As4S (space group Pmma, no. 51) / r2SCAN+rVV10 / volume 26.0 Å³ per atom
CaAl2S4 (space group I-4) / r2SCAN+rVV10 / volume 22.5 Å³ per atom
YAgHg (space group Pmmm, no. 47) / r2SCAN+rVV10 / volume 22.4 Å³ per atom
NaSnP (space group P3m1) / r2SCAN+rVV10 / volume 25.3 Å³ per atom
PbSn2As3 (space group C2/m, no. 12) / r2SCAN+rVV10 / volume 28.5 Å³ per atom
LiYbCu2P2 (space group P-3m1, no. 164) / DFT (r2SCAN) / volume 14.8 Å³ per atom
Sr2Y2P3H (space group R-3m) / hybrid DFT (HSE06) / volume 24.3 Å³ per atom
Ba2YbPt2 (space group P-3m1) / DFT (r2SCAN) / volume 36.9 Å³ per atom
BaRhSi (space group P4/nmm, no. 129) / DFT (r2SCAN) / volume 28.6 Å³ per atom
Tl2CdAs2Te5 (space group R3m, no. 160) / r2SCANh / volume 30.5 Å³ per atom
BeAlB (space group F-43m, no. 216) / r2SCAN+rVV10 / volume 10.1 Å³ per atom
LiBaCu2Sb2 (space group P-3m1, no. 164) / DFT (r2SCAN) / volume 22.9 Å³ per atom
CoPS (space group Pca2_1, no. 29) / DFT (r2SCAN) / volume 13.2 Å³ per atom
Cs4HgC16 (space group P-3m1, no. 164) / DFT-PBEsol / volume 21.7 Å³ per atom
LiSrN (space group P4_2/mmc, no. 131) / r2SCAN+rVV10 / volume 17.8 Å³ per atom
RbSrPSe2S2 (space group Pnma, no. 62) / r2SCAN+rVV10 / volume 27.7 Å³ per atom
Na9Ga25N25 (space group P3m1, no. 156) / DFT-PBEsol / volume 13.9 Å³ per atom
Li2PdZnGa2 (space group P-3m1, no. 164) / DFT (r2SCAN) / volume 13.9 Å³ per atom
Ba2Ca2TlSb (space group P4mm, no. 99) / DFT (r2SCAN) / volume 38.9 Å³ per atom
Tl2ThSnTe4 (space group Imma, no. 74) / r2SCAN+rVV10 / volume 35.6 Å³ per atom
CuHS (space group Pmn21) / r2SCAN+D4 / volume 14.3 Å³ per atom
Sr2AuSi3 (space group Fmmm) / DFT (r2SCAN) / volume 23.6 Å³ per atom
CsHgBr3 (space group P3_121, no. 152) / r2SCAN+rVV10 / volume 35.9 Å³ per atom; vs lab value: CsHgBr3 (P32): volume = 37.04 Å³/atom (296 K, diffraction)
Sm3Ga5HfO14 (space group P1) / DFT (r2SCAN) / volume 12.4 Å³ per atom
SrMg2Bi2 (space group P-3m1, no. 164) / r2SCAN+rVV10 / volume 31.6 Å³ per atom
TiGeO4 (space group Cmcm, no. 63) / DFT (r2SCAN) / volume 11.6 Å³ per atom
W3Re (space group Pm-3n) / DFT (r2SCAN) / volume 15.8 Å³ per atom
YRhGa2 (space group Cmcm) / r2SCAN+rVV10 / volume 17.9 Å³ per atom
K2AgP (space group Cmcm, no. 63) / r2SCAN+rVV10 / volume 27.4 Å³ per atom; vs lab value: volume = 28.14 Å³/atom (diffraction)
β-MnB / DFT (r2SCAN) / volume 8.3 Å³ per atom; vs lab value: volume = 8.58 Å³/atom (diffraction)
MnRh3P (space group P4/nmm) / DFT (r2SCAN) / volume 13.9 Å³ per atom
K2UO4 (space group I4/mmm, no. 139) / r2SCAN+rVV10 / volume 17.5 Å³ per atom; vs lab value: volume = 17.62 Å³/atom (diffraction)